Calculated properties

* Y2Sc2InN5 (space group I4/mmm), (110) surface, 9.5 Å film: r²SCAN+rVV10 (remark: doubtful: it includes the strain energy of another functional's geometry) surface energy σ 1.25 J m-2
* (112̄0)-oriented TiTaC₂ surface (space group R3̄m), 7.7 Å film: PBEsol mean NN distance 2.112 Å, extent of the slab's atomic coordinates along the surface normal 6.169 Å, minimum interatomic distance 2.036 Å
* (112̄0)-oriented Ga₂AuBi₃ surface (space group P6/mmm), 8.2 Å film: PET-OMat-S (machine-learned potential) surface energy σ 0.22 J m-2
* HfMoN₂O₂ (space group C2/m): PBEsol calculated electronic band gap 0.69 eV
* In₃Ga₃PAs₅ (space group Pmm2), neutral As-site vacancy (V(As)) (site 2 of 3), 24-atom cell, from the pure elements: r2SCAN formation enthalpy 2.95 eV
* yttrium oxyiodide (YOI), substitutional F impurity at the O site (F(O)) in a sheet, 1 in 8: PBE (remark: doubtful) total spin moment per cell 0.000 μB, max. atomic spin moment m_s 0.000 μB
* Ga₆Al₂TeSe₇ (space group P3m1): PBE+D3(BJ) unit cell dimension a 3.807 Å, cell parameter along the c axis 32.17 Å
* (111)-oriented fluorite-type cobalt disilicide surface, 9.2 Å film: PBE D(E) averaged from about 0.2 eV below to about 0.2 eV above E_F 0.662 states/eV per atom
* SnGeS₄, freestanding sheet: LAK VBM depth below vacuum 6.26 eV
* CrMnTe2 (space group P-3m1), (11-20) surface, 6.1 Å film: PBEsol net magnetic moment μ 1.83 μB/atom
* Fe₄Ni (space group C2/m): PBE D(E) averaged from about 0.2 eV below to about 0.2 eV above E_F 0.889 states/eV per atom, near-E_F spin polarization -39.06 %, max. atomic spin moment m_s 2.522 μB
* BN (space group P-6m2), sheet, 2 layers: HSE06 calculated direct band gap 5.950 eV [measured: BN (hexagonal (layered), P63/mmc): smallest direct gap = 6.42 eV (film, 300 K, photocurrent excitation spectroscopy)]
* Cd2Hg2SeTe3 (space group R3m), neutral Te-on-Hg antisite (next to 3 Se and 1 Te), 32-atom cell, from the pure elements: r2SCAN formation enthalpy 1.66 eV
* GaAlO₃ (space group Cm): PBEsol ΔE_f -2.53 eV atom⁻¹
* (100)-oriented Ni₂Au surface (space group C2/m), 19.6 Å film: EAM (force field) surface energy σ 1.12 J m-2
* Hf2GaSb3 (space group P-4m2), W substituting for Hf, 12.5% W: r2SCAN unit cell dimension a 3.893 Å, cell parameter along the c axis 8.585 Å, mean dopant-site bond length (CN = 9) 2.909 Å, relative change in volume per atom -1.699 %
* PtMo₃Te₄Se₄ (space group Pm): rVV10 average distance between Te and its 3 nearest neighbours 2.794 Å, average distance between Se and its 3 nearest neighbours 2.589 Å
* (112̄0)-oriented Cs₂PdC₂ surface (space group P3̄m1), 5.7 Å film: HSE06@PBE calculated electronic band gap 1.74 eV
* alpha-PbO2-type germanium dioxide (space group Pbcn), neutral O self-interstitial (Oᵢ), 24-atom cell, Ge-rich: PET-OMAD-S (machine-learned potential) formation enthalpy 6.51 eV
* Mo₄S₆SeTe (space group P3m1), substitutional Cl impurity at the S site (Cl(S)) (site 5 of 6), 1 in 18: LDA (remark: doubtful) total spin moment per cell 0.039 μB, max. atomic spin moment m_s 0.010 μB
* MnFeGaAs (space group P21), (001) surface, 4.7 Å film: PBEsol vacuum work function 4.52 eV
* (101)-oriented La₂Cu₂In surface (space group P4/mbm), 3.5 Å film: PBE calculated electronic band gap 0.00 eV
* B1 lead telluride, substitutional Sb impurity at the Te site (Sb(Te)), 1 in 16: PBE energy of substitution 1.43 eV
* NiAs-type nickel bismuthide, neutral H interstitial (Hᵢ), 32-atom cell: PBEsol D(E) averaged from about 0.4 eV below to about 0.4 eV above E_F 0.605 states/eV per atom
* lithium zinc phosphide (LiZnP), (110) thin film, about 8 Å thick: HSE06@PBE calculated direct band gap 2.286 eV
* Al₂NP (space group P3m1): PBEsol unit cell dimension a 3.458 Å, cell parameter along the c axis 5.771 Å, ρ_calc 2.749 g cm⁻³, mean NN distance 2.025 Å, mean shortest distance from Al to any other atom 1.975 Å
* MnP-type PtGe (space group Pnma), (001) surface, 6.2 Å film: SCAN (remark: doubtful) D(E) averaged from about 0.2 eV below to about 0.2 eV above E_F 0.462 states/eV per atom
* rock salt yttrium arsenide (space group Fm3̄m), neutral Li interstitial (Liᵢ), 32-atom cell: PBEsol D(E) averaged from about 0.4 eV below to about 0.4 eV above E_F 0.138 states/eV per atom
* (001)-oriented rock salt hafnium nitride surface, 9.1 Å film: PBE vacuum work function 2.28 eV [measured: HfN (Fm-3m): work function = 3.7 eV]
* Na₂Zn₃Te₄ (space group P4̄3m), neutral Na-site vacancy (V(Na)) (site 2 of 2), 36-atom cell, from the pure elements: PET-OMat-S (machine-learned potential) formation enthalpy 1.47 eV
* Ga₄PAs₂Sb (space group P4̄2m): GFN1-xTB (tight binding) bulk modulus K 60 GPa
* CsNaK₂Cl₄ (space group Amm2): r2SCAN (remark: doubtful) directional harmonic mean hole mass ⟨1/m_h*⟩⁻¹ 3.024 m₀